First-principles data

Task: estimate the PBEsol+SOC result for Hf2CrN in P-3m1.
Answer: density of states within about 0.4 eV of the Fermi energy 0.645 states/eV per atom, largest atomic spin magnetic moment 2.072 μB and maximum absolute m<sub>orb</sub> over all atomic sites 0.042 μB

Task: estimate the PBEsol result for Lu<sub>2</sub>TeH<sub>4</sub> in R-3m, no. 166.
Answer: atomic volume 12.3 Å³/atom

Q: What does MS-B86bl give for RhSi<sub>2</sub> in Fm-3m, no. 225?
A: The atomic volume is 15.0 Å³/atom.

Task: estimate the r2SCAN+SOC result for PtPd2 in Cmcm.
Answer: calculated energy band gap 0.00 eV

Q: What does r2SCAN+rVV10 give for Rb<sub>2</sub>TiCl<sub>4</sub>Br<sub>2</sub> in I4/mmm, no. 139 ((001) biaxial strain, ε = +1.6%)?
A: The atomic volume is 28.6 Å³/atom.

Q: What does HSE06 give for L12 TaCo<sub>3</sub>?
A: The calculated energy band gap is 0.00 eV.

When Ba2BiNbO6 (double perovskite, R-3) is measured, the band gap is 2.8 eV (film, 300 K, UV-vis-NIR absorption).
Task: estimate the revM06 result for Ba<sub>2</sub>BiNbO<sub>6</sub> in C2/m, no. 12.
Answer: calculated energy band gap 4.95 eV

Q: What does SCAN give for Ba2SrCa3As6 in R32?
A: The formation energy per atom is -1.25 eV per atom.

Q: What does r2SCAN give for ordered In<sub>0.2</sub>Ga<sub>0.2</sub>Al<sub>0.6</sub>N in Imm2, no. 44?
A: The formation energy per atom is -1.11 eV per atom.

Q: What does PET-OMat-S (machine-learned potential) give for Rb2GeSeTe in P21/m?
A: The atomic volume is 42.1 Å³/atom.

Task: estimate the HSE06 result for CoIrPt<sub>8</sub> in P4/m, no. 83 (remark: doubtful).
Answer: formation energy per atom -0.13 eV per atom

Q: What does HSE03 give for Au5Ag in P2/m?
A: The density of states within about 0.4 eV of the Fermi energy is 0.250 states/eV per atom.

Q: What does r2SCAN give for In<sub>5</sub>AlN<sub>3</sub>P<sub>3</sub> in P3m1, no. 156 (shear strain of +3.6% between the [0001] and [1-100] directions)?
A: The density of states within about 0.4 eV of the Fermi energy is 0.053 states/eV per atom, the E<sub>strain</sub> is 2.553 meV atom⁻¹ and the τ<sub>shear</sub> is 1.168 GPa.

Task: estimate the LDA result for AlVO<sub>4</sub> (aluminium vanadate) in Cmcm, no. 63.
Answer: hole effective mass (harmonic mean over directions) 1.831 m_e

Q: What does TASK give for AlBN2 in Pc (+1.5% uniaxial strain along [001])?
A: The calculated energy band gap is 4.04 eV.

Task: estimate the PET-OMat-S (machine-learned potential) result for WFeIrRh in I-4m2, no. 119.
Answer: second-order elastic constant C<sub>44</sub> 171.5 GPa, isotropic Poisson ratio (VRH) 0.233, isotropic aggregate V<sub>P</sub> 4.917 km s⁻¹, shear sound speed (polycrystalline) 2.901 km s⁻¹ and Debye temperature from elastic constants 396.5 K

In the lab, MgSiN2 (Pna21) shows a smallest direct gap of 6.35 eV (film, optical transmittance).
Task: estimate the HSE06 result for chalcopyrite magnesium silicon nitride in I-42d, no. 122 (at 5 gigapascals).
Answer: calculated smallest direct gap 5.032 eV

Q: What does mBJ give for ordered Mg<sub>2</sub>Ta<sub>0.5</sub>Nb<sub>0.5</sub>N<sub>3</sub> in Cm, no. 8 (at 10 gigapascals)?
A: The calculated smallest direct gap is 2.521 eV.

Task: estimate the HISS result for RbErTe<sub>2</sub> in R-3m, no. 166 (lattice fixed to that of KErTe<sub>2</sub>).
Answer: magnetization M 0.75 Bohr magnetons per atom

Task: estimate the DD-r2SCANH result for SrS<sub>3</sub> (strontium trisulfide) in P-42<sub>1</sub>m, no. 113.
Answer: calculated smallest direct gap 2.948 eV

Q: What does PBEsol give for Pb3CdSSe3 in Cm (remark: without LO-TO splitting)?
A: The ω<sub>max</sub>(Γ) is 196 cm⁻¹.

Q: What does PBEsol give for LaYMgAl in Imm2, no. 44?
A: The atomic volume is 26.0 Å³/atom.

Task: estimate the PBEsol result for MgBi2HfO6 in R3 (+1.5% shear strain between [11-20] and [0001]) (remark: without LO-TO splitting).
Answer: ω<sub>max</sub>(Γ) 675 cm⁻¹

Q: What does PBEsol give for BeCN2 in I-42d (at 6 GPa)?
A: The lowest zone-center optical phonon frequency (negative if imaginary) is 124.7 cm⁻¹, the lattice thermal conductivity at 300 K, averaged over x, y and z is 28.17 W/m·K, the lattice thermal conductivity κ<sub>⊥</sub> (normal to c) at 300 K is 21.62 W/m·K, the c-axis lattice thermal conductivity at 300 K is 41.25 W/m·K and the mean phonon thermal conductivity κ<sub>ph</sub> at 300 K, excluding phonon-isotope scattering is 28.22 W/m·K.

Q: What does MACE-MPA-0 (machine-learned potential) give for ordered BeSn<sub>0.5</sub>Si<sub>0.5</sub>P<sub>2</sub> in I-4, no. 82?
A: The G<sub>VRH</sub> is 46.83 GPa, the Hill Young's modulus E<sub>H</sub> is 116.9 GPa, the second-order elastic constant C<sub>11</sub> is 117.5 GPa, the second-order elastic constant C<sub>12</sub> is 56.52 GPa, the second-order elastic constant C<sub>13</sub> is 57.26 GPa and the second-order elastic constant C<sub>33</sub> is 118.8 GPa.

Task: estimate the r2SCAN+SOC result for ScLaRu<sub>2</sub>Sn<sub>2</sub> in P4mm, no. 99.
Answer: atomic volume 23.4 Å³/atom

Task: estimate the LDA result for ordered Sc<sub>3</sub>Si<sub>0.5</sub>Ge<sub>0.5</sub>C in Fm-3m, no. 225.
Answer: lowest zone-center optical phonon frequency (negative if imaginary) 88.11 cm⁻¹

Q: What does HSE06 give for AlZr2Ti in P4/mmm?
A: The calculated energy band gap is 0.00 eV.

Q: What does PBEsol give for Ga<sub>7</sub>P<sub>3</sub>As<sub>4</sub> in R3m, no. 160?
A: The lowest zone-center optical phonon frequency (negative if imaginary) is 37.30 cm⁻¹.

Q: What does HSE06 give for Au3As in Pm-3m?
A: The calculated energy band gap is 1.25 eV.

Task: estimate the HSE06 result for ordered In<sub>0.25</sub>Al<sub>0.75</sub>P<sub>0.5</sub>Sb<sub>0.25</sub>As<sub>0.25</sub> in Cm, no. 8.
Answer: highest Γ-point phonon frequency of the simulation cell 394.8 cm⁻¹ and energy relative to the composition-weighted average of InAl<sub>3</sub>P<sub>2</sub>Sb<sub>2</sub> and InAl<sub>3</sub>P<sub>2</sub>As<sub>2</sub> in their Cmm2 forms 11.94 meV atom⁻¹

Task: estimate the LDA result for KSrAs in F-43m, no. 216.
Answer: conduction-band effective mass 0.19 m_e